Simulation summary

Measurements on As (R-3m) find a volume of 21.53 Å³/atom (diffraction). We ran optB88-vdW on simple cubic As and found that its V/N is 20.7 A^3/atom.